Calculated properties

crystal, space group, system, experimental value, method, remark, computed electronic band gap [eV]
tetragonal Ta4Mo5, I4/mmm, "(110) face, 13.6 Å film", -, DFT-r2SCAN, -, 0.00
Mn3N2, R-3c, "(0001) surface, 6.8 Å film", -, DFT-PBEsol, -, 0.00
rhombohedral Cd4ZnO5, R3m, -, "Cd0.8Zn0.2O (alloy, Fm-3m): optical gap = 2.52 eV (film, Optical gap)", HISS, -, 1.83
monoclinic Ge2Sb4STe7, Pm, "atomically thin sheet, 1 layer", -, DFT-r2SCAN, -, 0.68
Zr6N5O, C2/m, "(010) surface, 9.7 Å film", -, DFT-r2SCAN, -, 0.00
rhombohedral Ti2Fe3Sb2, R3m, "(11-20) face, 10.4 Å film", -, TASK, doubtful: the gap is so narrow that the bands may be crossed or inverted, 0.14
Ga4NAs2Sb, I-42m, "(100) surface, 13.8 Å film", -, HSE12, -, 0.00
cubic CoGa2, Fm-3m, -, -, BEEF-vdW, -, 0.00
tetragonal LaScZn2, P4/mmm, "(110) face, 9.7 Å film", -, AM05, -, 0.00
rhombohedral YNi2In, R-3m, "(11-20) face, 8.8 Å film", -, DFT-r2SCAN, -, 0.00
NiCu3, -, "(001) film, about 13 Å thick ({10-10} on the underlying hexagonal axes)", -, HSEsol, -, 0.00
tetragonal platinum, I4/mmm, "(110) face, 21.3 Å film", "bulk Pt (Fm-3m): band gap = 0 eV (a metal, no gap)", DFT-PBEsol, -, 0.00
Au3SnSb2, I4/mmm, "(100) surface, 6.0 Å film", -, HISS, -, 0.00
tetragonal Tb2BiO2, I4/mmm, "(100) face, 5.8 Å film", -, DFT-HSE06, -, 0.00
triclinic Ge4Bi2TaNbO12, P1, -, -, DFT-HSE06, "doubtful: the cells may differ in a second way, such as a distortion that only some of them made, so their differences needn't come from the stated change", 2.76
trigonal Ba2SrS3, P-3m1, "(10-10) face, 3.8 Å film", -, HSEsol, -, 2.22
Au4Cu5Zn, C2/m, "(010) surface, 7.7 Å film", -, DFT-HSE06, -, 0.00
RbK2Cl3, Immm, "(010) surface, 12.7 Å film", -, PBE0@PBE, -, 6.87
tetragonal Nb3Au, P4/mmm, "(110) face, 11.9 Å film", "bulk Nb3Au (A15, Pm-3n): band gap = 0 eV (a metal, no gap)", v2-sregTM, -, 0.00
tetragonal Cs2TcBr4I2, I4/mmm, "(100) face, 7.8 Å film", -, DFT-HSE06, -, 0.00
rhombohedral Ag2Cu4Al, R3m, "(11-20) face, 5.5 Å film", -, DFT-r2SCAN, -, 0.00
triclinic CsRbSe6, P1, -, -, MS-B86bl, -, 1.45
monoclinic Ba3Sc2Bi4, C2/m, -, -, DFT-HSE06, -, 0.78
AgAl, P21/m, "(001) surface, 6.6 Å film", -, DFT-HSE06, -, 0.00
La5RuSn2, -, "(010)-oriented film, about 12 Å thick (on the ordered crystal's own axes), with Lu for the outermost La", -, DFT-HSE06, -, 0.00
orthorhombic IrRh2Co4, Imm2, -, -, DFT-HSE06, -, 0.00
cubic TaRuCoGa, F-43m, "(110) face, 4.3 Å film", -, DFT-HSE06, -, 0.00
tetragonal CaMgYZn, P4mm, "(110) face, 10.1 Å film", -, HSE12s, -, 0.00
RbKPtTe2, Imm2, -, -, DFT-HSE06, -, 1.61
TiGeO4, C2/m, "(100) surface, 14.0 Å film", -, DFT (LDA), -, 2.02
monoclinic Sr2IrGa2, C2/m, -, -, DFT-r2SCAN, -, 0.00
rhombohedral Pd3Au3Ag3In4Sn2, R3, -, -, DFT-HSE06, -, 0.00